Calculated properties

With r2SCAN+rVV10, we obtain for NiTlS (space group C2/m) a volume of 20 Å³ per atom. With r²SCAN, we obtain for MoSrS<sub>4</sub> (space group I4<sub>1</sub>/amd, No. 141) ((001) in-plane biaxial strain of +4.5%) a volume of 31 Å³ per atom. Calculations on CuHgScTe3 (space group Cm) with r²SCAN yield a volume of 32 Å³ per atom. With r²SCAN, we obtain for Cd<sub>4</sub>SnTe<sub>5</sub> (space group R3m, No. 160) a volume of 37 Å³ per atom. Calculations on PtCo<sub>3</sub>Fe (space group P2<sub>1</sub>/m, No. 11) with EAM (force field) yield a volume of 12 Å³ per atom. Calculations on TiZrHfCo<sub>6</sub>Si<sub>6</sub> (space group Fmm2, No. 42) with r²SCAN yield a volume of 13 Å³ per atom. As measured, unstrained PdSn4 (Ccce) has a volume of 23.55 Å³/atom (diffraction). Calculations on PdSn4 (space group Ccce) (+2% biaxial strain in the (001) plane) with GGA-PBEsol yield a volume of 24 Å³ per atom. When unstrained SiC (P3m1) is measured, the volume is 10.33 Å³/atom (diffraction). With PET-OMAD-S (machine-learned potential), we obtain for 33R-SiC ((10-10) in-plane biaxial strain of +2.4%) a volume of 11 Å³ per atom. Calculations on AlIn<sub>5</sub>P<sub>3</sub>Sb<sub>3</sub> (space group P3m1, No. 156) with optPBE-vdW yield a volume of 31 Å³ per atom. Calculations on NaBrF<sub>2</sub> (space group R-3m, No. 166) (10 GPa) with r²SCAN yield a volume of 15 Å³ per atom. As measured, Ga2La (P6/mmm) has a volume of 23.72 Å³/atom (293 K, diffraction). Calculations on Ga<sub>2</sub>La (space group P6/mmm, No. 191) with AM05 yield a volume of 23 Å³ per atom. In the lab, NpCl3 (P63/m) shows a volume of 25.36 Å³/atom (diffraction). With MS0, we obtain for NpCl3 (space group P63/m) a volume of 25 Å³ per atom. In the lab, GaF3 (R-3c) shows a volume of 11.77 Å³/atom (293 K, diffraction). Calculations on GaF3 (space group R-3c) with GGA-PBEsol yield a volume of 12 Å³ per atom. When C8H9NOS (P-1) at ambient pressure is measured, the volume is 10.35 Å³/atom (223 K, diffraction). With rVV10, we obtain for C8H9NOS (space group P-1) (at 4.5 GPa) a volume of 8 Å³ per atom. Calculations on AgSbSe (space group Pnma) (-0.8% uniaxial strain along [001]) with r²SCAN yield a volume of 29 Å³ per atom. With r²SCAN, we obtain for PtPd<sub>2</sub>Co<sub>2</sub> (space group I4mm, No. 107) a volume of 14 Å³ per atom. With r2SCAN+D3(BJ), we obtain for HI<sub>3</sub> (space group P2<sub>1</sub>/m, No. 11) (3 GPa) a volume of 30 Å³ per atom. Calculations on SrSbAsO<sub>6</sub> (space group P312, No. 149) with LDA yield a volume of 13 Å³ per atom. Calculations on LaClAt<sub>2</sub> (space group R3m, No. 160) ((0001) in-plane biaxial strain of +1%) with HSE06+D3 yield a volume of 40 Å³ per atom. With r²SCAN, we obtain for BiIn<sub>2</sub>IrO<sub>8</sub> (space group Cmmm, No. 65) ((001) in-plane biaxial strain of +1.6%) a volume of 13 Å³ per atom. Calculations on NpCs<sub>2</sub>I<sub>6</sub> (space group Fm-3m, No. 225) with MS-PBEl yield a volume of 55 Å³ per atom. Experiment gives unstrained NbSe2 (P-6m2) a volume of 22.24 Å³/atom (diffraction). Calculations on NbSe2 (space group P63/mmc) (-2% biaxial strain in the (0001) plane) with rev-vdW-DF2 yield a volume of 21 Å³ per atom. As measured, MnSi (P213) has a volume of 11.84 Å³/atom (diffraction). Calculations on MnSi (space group Pm-3m) with HSE yield a volume of 10 Å³ per atom. Calculations on AgPdSrAsSb (space group P4/nmm, No. 129) with MS-B86bl yield a volume of 23 Å³ per atom.